Computed values

rhombohedral dichromium triselenide ((0001) plane strained biaxially by -3%) was studied in PBEsol, where its density of states within about 0.2 eV of the Fermi energy equals 0.280 states/eV per atom, its spin polarization ratio near the Fermi energy equals 53.37 %, its largest on-site spin moment equals 2.831 Bohr magnetons, its energy difference ΔE with respect to the unstrained lattice equals 14.48 meV/atom and its average in-plane normal stress (+ tensile, − compressive) equals -3.735 GPa. In the lab, unstrained Cr2Se3 (R-3) shows an ordered moment of 2.6 μB (for Cr, 6.5 K, quoted from the magnetic structure study of Adachi et al.).